Simulation summary

[rev-vdW-DF2] HfZrO₄ (space group #115), P = 4 GPa: theoretical band gap = 4.28 eV
[r2SCAN] Mg₃CuO₄ (space group #221), +0.5% (001) biaxial strain: density of states within about 0.2 eV of the Fermi level = 0.171 states/eV per atom, energy relative to the unstrained cell = 0.376 meV/atom, mean in-plane stress, positive in tension = 1.618 GPa
[PBE] Pd: volume = 15.5 Å³/atom; vs experiment: volume 14.75 Å³/atom (diffraction)
[HSE03] GaAlSb2 (space group P-4m2): theoretical smallest direct gap = 1.182 eV
[PET-MAD-S 1.6 (machine-learned potential)] InPbI₃ (space group #63): volume = 41.6 Å³/atom
[PBE] rock-salt TiB (space group Fm-3m) (remark: without LO-TO splitting): highest zone-center phonon frequency = 519 cm-1
[SevenNet-0 (machine-learned potential)] AlCdInO₄ (space group #160): formation energy = -1.91 eV/atom
[PBE] MnFe7B4 (space group Amm2), at 2.5 GPa: theoretical band gap = 0.00 eV